First-principles data

compound  space group  system  method  volume [Å³/atom]  experiment
orthorhombic Ni6Pd2Sn3Sb  Pmm2  -  MACE-MPA-0 (machine-learned potential)  16.6  -
rhombohedral BaZrP2  R-3m  -  SCAN+rVV10  24.7  -
monoclinic Cd6S2Se3Te  Cm  ε_biax = -0.8% in the (001) plane  hybrid DFT (HSE06)  28.6  -
N-niobium pentoxide  C2/m  ε_biax = -1.2% in the (001) plane  DFT-PBEsol  13.8  unstrained Nb2O5 (C2/c): volume 11.91 Å³/atom (diffraction)
rhombohedral Ti3NbC2N2  R-3m  -  N12  9.7  -
PtRu8  I4/mmm  -  PET-OMat-S (machine-learned potential)  14.0  -
monoclinic HfZrTi2S4Se4  C2/m  -  SCAN+rVV10  22.3  -
NiPt2PdSi4  Pm  -  DFT (r2SCAN)  14.3  -
monoclinic ZnYGaSe2Te2  C2  -  PET-OMat-S (machine-learned potential)  30.0  -
monoclinic Ca2IrAlO6  C2/m  -  DFT (r2SCAN)  10.9  -
orthorhombic Ag2GeS3  Cmc21  -  hybrid DFT (HSE06)  22.6  volume 22.06 Å³/atom (diffraction)
Bi4Se3Te3  R3m  +2.4% uniaxial strain along [11-20]  r2SCAN+D3(BJ)  32.1  -
Ni3Sn4  C2/m  -  SevenNet-l3i5 (machine-learned potential)  18.2  volume 17.86 Å³/atom (diffraction)
Ga2Al2AsSb3  Pmm2  Pm order  DFT (r2SCAN)  27.5  -
monoclinic CeBiO2Te  P21/m  -  optPBE-vdW  23.4  -
rhombohedral Pb4SnSe2Te3  R3m  pressurized to 1 GPa  hybrid DFT (HSE06)  31.2  -
monoclinic NiIr2Se4  C2/m  -1.6% axial strain in the [001] direction  DFT (r2SCAN)  18.2  -
orthorhombic Ni6Cu5Al  Immm  -1% axial strain in the [010] direction  DFT (r2SCAN)  11.0  -
ScTiPbN  P-3m1  -  PET-MAD-S 1.6 (machine-learned potential)  16.2  -
tetragonal K2CdH4  I4/mmm  -  DFT-PBEsol  16.0  -
tetragonal MgTe (magnesium telluride)  P42/mnm  -  DFT (r2SCAN)  35.1  MgTe (P63mc): volume 33.00 Å³/atom (diffraction)
monoclinic C2H10BN  P21/c  -  rVV10  8.0  -
rhombohedral Sr2SbTaO6  R-3  pressurized to 6 GPa  DFT-PBEsol  13.6  -
trigonal Ru2AgCu5  P3m1  +1.5% axial strain in the [0001] direction  LAK  13.9  -